Calculated properties

Compound & Symmetry & System & Method & Result & experiment \\
\hline
CsSCN & Pnma & (001) surface & r2SCAN+rVV10 & surface energy 0.21 J/m² & - \\
orthorhombic Cs$_2$AgNbS$_4$ & Fddd & - & a fit to the RPA's screening (on r2SCAN's bands) & inverse range of the screening 1.20 Å⁻¹ & - \\
HfRu3Ga2 & P-3m1 & (11-20) surface & RPA, on RPBE's structures & adsorption energy of H in the RPA -0.70 eV & - \\
Rb2Nb3F9 & C2/m & - & r2SCAN & volume 17.6 Å³ per atom & - \\
trigonal Lu$_8$Y$_7$GaO$_{24}$(11-20) surface & P-3m1 & - & r2SCAN & surface energy 1.22 J/m² & - \\
perovskite KZnF3 & Pm-3m & - & r2SCAN & energy of formation -2.84 eV per atom & - \\
Ni2SiO4 & Pnma & - & HSE06 & largest atomic moment 1.73 μB; magnetisation 0.00 T; lead of parallel spins over the best other order -3 meV per magnetic atom & ordered moment = 2.03 μB (for Ni, 2 K, neutron powder diffraction) \\
tetragonal RaAg$_2$S$_2$ & I4$_1$/amd & - & HSE06 & calculated band gap 3.15 eV & - \\